Computed values

CdCoBr4, two-dimensional structure, biaxially strained in plane by -2% by SevenNet-0 (machine-learned potential) → energy relative to the unstrained structure 4.620 meV/atom, mean in-plane 2D stress (positive = tensile) -0.860 N/m
Hf3Cr3CN5 (P3m1) by PBE → V/N 10.4 Å³ per atom
rocksalt vanadium(III) nitride by LDA → V/N 8.3 Å³ per atom; vs observed: volume 8.82 Å³/atom (293 K, diffraction)
hexagonal lanthanum sesquioxide (P-3m1, No. 164) by PBE → calculated lowest direct bandgap 3.985 eV; vs observed: La2O3 (C-form, Ia-3): optical gap 5.6 eV (film, onset of strong absorption, UV absorption edge)
TaWSe4, two-dimensional structure by r2SCAN → density of states N(E) averaged over approximately EF ± 0.2 eV 0.519 states/eV per atom
HfZrN2 (P-6m2, No. 187) by PET-OMat-S (machine-learned potential) → V/N 12.2 Å³ per atom
silver metaniobate (AgNbO3) (Pm-3m, No. 221), fixed NaNbO3 cell by HSE06 → calculated lowest direct bandgap 2.892 eV; vs observed: AgNbO3 (Pbcm): optical gap 2.8 eV (roughly, at an unstated temperature, by optical absorption, on a polycrystal)
K2AgTaS4 (Fddd, No. 70) by r2SCAN+rVV10 (remark: doubtful) → conduction-band effective mass 1.53 mₑ
WMoGe2Si2 (P4mm, No. 99), uniaxial [110] strain of +1% by PET-OMat-S (machine-learned potential) → V/N 14.6 Å³ per atom
TlV3O8 (P21/m, No. 11) by PBE+U → V/N 15.2 Å³ per atom; vs observed: volume 13.55 Å³/atom (diffraction)
NbWSe4 (P-6m2, No. 187), uniaxial [1-100] strain of -3% by GFN1-xTB (tight binding) → V/N 18.0 Å³ per atom
Ni4Ge3As9 (Cm, No. 8) by PBE → net spin moment 0.00 μB/atom
SrCaSi (Pnma), +2% biaxial strain in the (001) plane by PBEsol → calculated lowest direct bandgap 0.481 eV
MoReS2Te2 (Imm2, No. 44), ε_biax = +2.4% in the (001) plane by r2SCAN+rVV10 (remark: doubtful: the average over energy may be far from the value at the Fermi level itself, and can even change the other way) → density of states N(E) averaged over approximately EF ± 0.4 eV 0.412 states/eV per atom
VW2N3 (Amm2, No. 38), applied [010]–[100] shear of +2.25% by PBEsol → density of states N(E) averaged over approximately EF ± 0.2 eV 0.498 states/eV per atom
TaNbCN (P-6m2, No. 187), ε_biax = -2% in the (0001) plane by PBE → density of states N(E) averaged over approximately EF ± 0.2 eV 0.461 states/eV per atom
CuSnAl (Fmmm, No. 69) by LDA → density of states N(E) averaged over approximately EF ± 0.2 eV 0.363 states/eV per atom
Li2TaVO6 (R3), +3% uniaxial strain along [0001] by optB88-vdW → mh* (harmonic average over directions) 2.045 mₑ, energy relative to the unstrained structure 4.423 meV/atom, uniaxial stress (tension positive) 5.507 GPa
Fe2CoNi (Pmmm) by PBEsol → V/N 10.8 Å³ per atom
CdNiO2 (R-3m, No. 166) by LDA (VWN) → average Fermi velocity 2.258 10⁵ m/s, maximum local spin moment 1.445 μB
NbW (Cmmm, No. 65) by PBE → density of states N(E) averaged over approximately EF ± 0.2 eV 0.660 states/eV per atom, average Fermi velocity 7.143 10⁵ m/s, G_Hill 78.02 GPa, E_Hill 210.7 GPa
rocksalt indium mononitride (Fm-3m, No. 225), [001] axis strained by +1.6%, remaining dimensions unchanged by PBEsol (remark: without LO-TO splitting) → highest optical phonon frequency at Γ 274 1/cm; vs observed: InN (F-43m): highest zone-centre phonon 457 cm⁻¹ (film, Raman scattering)
Mg2GeSnO6 (Cc, No. 9), ε_biax = +1.5% in the (100) plane by r2SCAN → calculated band gap 2.68 eV
SrHfCu10 (P6/mmm, No. 191), biaxially strained by +1.5% in the (10-10) plane, cell otherwise fixed by PBEsol (remark: doubtful) → average in-plane normal stress (+ tensile, − compressive) 4.079 GPa